Computed values

| Crystal | Symmetry | Case | experiment | Functional | Result |
|---|---|---|---|---|---|
| Pb4Sn3S7 | R3m, #160 | - | - | GGA-PBEsol | lattice constant a 4.123 Å; unit cell dimension c 70.72 Å |
| SrCd12C13N26 | R-3, #148 | - | - | HSE06 hybrid DFT | lattice constant a 12.97 Å; unit cell dimension c 14.54 Å |
| Hf4BC3 | Pm-3m, #221 | - | - | r2SCAN meta-GGA | lattice constant a 4.676 Å |
| MgTi2Sn | P4/mmm | - | - | r2SCAN meta-GGA | lattice constant a 4.146 Å; unit cell dimension c 4.337 Å |
| IrCuAl2 | Cmme | - | a = 5.065 Å (X-ray powder diffraction, on the paper's own axes) | r2SCAN meta-GGA | lattice constant a 5.071 Å; b-axis lattice constant 8.060 Å; unit cell dimension c 5.203 Å |
| Ca2NbNi3As4 | C222, #21 | Pb_As (site 3 of 3), on 1 of 12 sublattice sites | - | r2SCAN meta-GGA | lattice constant a 5.865 Å; b-axis lattice constant 5.904 Å; unit cell dimension c 10.22 Å; ⟨d⟩ from the doped site to its 5 NNs 2.738 Å; volume change per atom 2.698 % |
| BaIn2O4 | I41/amd, #141 | F_O, on 1 of 16 sublattice sites | - | r2SCAN meta-GGA | lattice constant a 6.836 Å; unit cell dimension c 9.840 Å; ⟨d⟩ from the doped site to its 4 NNs 2.448 Å; volume change per atom 1.750 % |
| CuZn2GaSe4 | R3m, #160 | - | - | r2SCAN meta-GGA | lattice constant a 4.014 Å; unit cell dimension c 39.02 Å |
| TiTaNb6 | Amm2, #38 | Mn_Nb (site 2 of 4), on 1 of 24 sublattice sites | - | r2SCAN meta-GGA | lattice constant a 4.605 Å; b-axis lattice constant 6.591 Å; unit cell dimension c 9.311 Å; ⟨d⟩ from the doped site to its 8 NNs 2.733 Å; volume change per atom -1.343 % |
| Cu6InO8 | I4/mmm | N substituting for O, 1 in 16 | - | r2SCAN meta-GGA | lattice constant a 6.453 Å; unit cell dimension c 9.123 Å; ⟨d⟩ from the doped site to its 3 NNs 1.880 Å; volume change per atom -0.180 % |
| AlAsO4 | P21, #4 | - | AlAsO4 (trigonal, P3121): density 3.25 g/cm³ (298 K) | r2SCAN meta-GGA | lattice constant a 5.067 Å; b-axis lattice constant 8.560 Å; unit cell dimension c 5.186 Å; mass density 2.804 g/cm^3; mean nearest-neighbor separation 1.677 Å; ∠(a, c) of the conventional cell 119.1 deg |
| RbTe | P-62m, #189 | - | - | r2SCAN meta-GGA | lattice constant a 10.01 Å; unit cell dimension c 6.679 Å |
| CaAg2TeSe4 | Imma, #74 | - | - | r2SCAN meta-GGA | lattice constant a 8.059 Å; b-axis lattice constant 8.169 Å; unit cell dimension c 11.62 Å |
| KFeAgF6 | C2 | - | - | HSE06 hybrid DFT | lattice constant a 5.833 Å; b-axis lattice constant 9.518 Å; unit cell dimension c 5.570 Å; mass density 3.405 g/cm^3; mean nearest-neighbor separation 2.037 Å; ∠(a, c) of the conventional cell 92.19 deg |
| layered perovskite Sr2VO4 | - | - | a = 3.837, c = 12.543 Å (powder, 280 K, high-resolution synchrotron XRD) | GGA-PBEsol | lattice constant a 3.778 Å; unit cell dimension c 12.56 Å |
| SrRhPF | P4/nmm, #129 | Ga_Rh, on 1 of 8 sublattice sites | - | r2SCAN meta-GGA | lattice constant a 4.070 Å; unit cell dimension c 8.533 Å; ⟨d⟩ from the doped site to its 4 NNs 2.400 Å; volume change per atom 0.732 % |
| ThNCl | P4/nmm, #129 | - | a = 4.097, c = 6.895 Å | HSE06 hybrid DFT | lattice constant a 4.079 Å; unit cell dimension c 6.985 Å; mass density 8.045 g/cm^3; mean nearest-neighbor separation 2.626 Å; minimum nearest-neighbour distance 2.338 Å |
| Ca3Cu2O4Br2 | I4/mmm, #139 | Cl_Br, Cl doping level: 25% | - | r2SCAN+D3(BJ) | lattice constant a 3.827 Å; unit cell dimension c 22.99 Å; ⟨d⟩ from the doped site to its 5 NNs 2.926 Å; volume change per atom -1.996 % |
| Fe4Co5 | I4/mmm, #139 | - | - | r2SCAN meta-GGA | lattice constant a 8.506 Å; unit cell dimension c 2.829 Å |
| Ti2Pt2Pd | P4/mbm, #127 | - | - | r2SCAN meta-GGA | lattice constant a 7.351 Å; unit cell dimension c 2.957 Å; mass density 12.31 g/cm^3; mean nearest-neighbor separation 2.609 Å; minimum nearest-neighbour distance 2.545 Å |
| AgSbF6 | Fm-3m, #225 | - | AgSbF6 (KSbF6 type, cubic, Ia-3): density 4.75 g/cm³ (pycnometry) | r2SCAN meta-GGA | lattice constant a 8.610 Å; mass density 3.576 g/cm^3; mean nearest-neighbor separation 1.964 Å; average F nearest-neighbor distance 1.901 Å |
| GaAl6P4As3 | Imm2, #44 | Ge_P (site 2 of 2), on 1 of 8 sublattice sites | - | r2SCAN meta-GGA | lattice constant a 3.955 Å; b-axis lattice constant 27.74 Å; unit cell dimension c 5.551 Å; ⟨d⟩ from the doped site to its 4 NNs 2.449 Å; volume change per atom 1.170 % |
| WMoS4 | - | 2D form | - | HSE06 hybrid DFT | lattice constant a 5.462 Å; b-axis lattice constant 6.306 Å; z_max − z_min of the atomic positions 3.101 Å |
| A15 Ta3Au | - | Zn_Au, on 1 of 8 sublattice sites | - | r2SCAN meta-GGA | lattice constant a 5.202 Å; ⟨d⟩ from the doped site to its 12 NNs 2.837 Å; volume change per atom -0.432 % |